Calculated properties

1. high-pressure orthorhombic iron tetraphosphide: GW (G0W0@r2SCAN) computed energy gap 1.22 eV; vs experiment: FeP4 (monoclinic, P21/c): band gap = 0.32 eV (300 K, thermal gap, twice the resistivity activation energy, resistivity vs temperature)
2. orthorhombic RhInZnO4 (Imma): GW (G0W0@r2SCAN) computed energy gap 2.49 eV
3. rhombohedral Hf3Cu3S8 (R-3m): HSE06 computed energy gap 0.79 eV
4. monoclinic RuCu3Cl2F6 (C2/m): HSE06 computed energy gap 0.23 eV
5. Cs4Ce3AgS8 (R-3m): HSE06 computed energy gap 1.20 eV
6. Ag5SbS4 (Cmc21), on the r2SCAN structure: G0W0@r2SCAN, plus r2SCAN's shift by spin-orbit coupling computed energy gap 1.59 eV; vs experiment: band gap = 1.62 eV (stephanite, powder, diffuse reflectance spectroscopy)
7. monoclinic Nb3CuO8 (P21/c), on the r2SCAN structure: G0W0@r2SCAN computed energy gap 1.24 eV; vs experiment: band gap = 1.3 eV (300 K)
8. CaV2O6 (C2/m), on the r2SCAN structure: G0W0@HSE06 computed energy gap 5.34 eV
9. Cu3Al4PaO12 (Im-3): HSE06 computed energy gap 0.83 eV
10. trigonal Np2PH2Se (P-3m1): HSE06 computed energy gap 0.75 eV
11. tetragonal Al2CuAgSe4 (I-42m): GW (G0W0@r2SCAN) computed energy gap 2.02 eV
12. Fr2NaHgF6 (Fm-3m): HSE06 computed energy gap 0.70 eV
13. Cu2ZnSiS4 (Pmn21), on the r2SCAN structure: G0W0@r2SCAN computed energy gap 2.76 eV; vs experiment: band gap = 3.04 eV (orthorhombic, wurtzite-derived)
14. CuAlTe2 (I-42d), on the r2SCAN+rVV10 structure: G0W0@HSE06 computed energy gap 2.68 eV; vs experiment: band gap = 2.06 eV
15. Sr2.688Ba0.312GeO (Pnma), chemically disordered alloy: HSE06 computed energy gap 0.68 eV
16. rhombohedral Ce2H4Se (R-3m): HSE06 computed energy gap 2.78 eV
17. MnCaSiO4 (Pnma), chemically disordered alloy: HSE06 computed energy gap 4.13 eV
18. tetragonal SnBeCu2Te4 (I-4): GW (G0W0@HSE06) computed energy gap 1.01 eV
19. chalcostibite copper antimony disulfide (Pnma), on the r2SCAN+rVV10 structure: G0W0@r2SCAN, plus r2SCAN's shift by spin-orbit coupling computed energy gap 1.58 eV; vs experiment: band gap = 1.5 eV
20. B4 zinc oxide: GW (G0W0@r2SCAN) computed energy gap 3.14 eV; vs experiment: band gap = 3.44 eV (0 K, direct)
21. PbVO3Cl (Pnma), on the r2SCAN+rVV10 structure: G0W0@r2SCAN computed energy gap 3.54 eV; vs experiment: band gap = 2.25 eV (powder, diffuse reflectance)
22. tetragonal ordered AgIn0.5Ga0.5S2 (I-4): GW (G0W0@r2SCAN) computed energy gap 2.10 eV
23. chalcopyrite silver indium selenide (I-42d), on the r2SCAN+rVV10 structure: G0W0@HSE06 computed energy gap 1.37 eV; vs experiment: band gap = 1.24 eV (chalcopyrite, 300 K)
24. monoclinic InMgCuTe3 (Cm): GW (G0W0@r2SCAN) computed energy gap 1.54 eV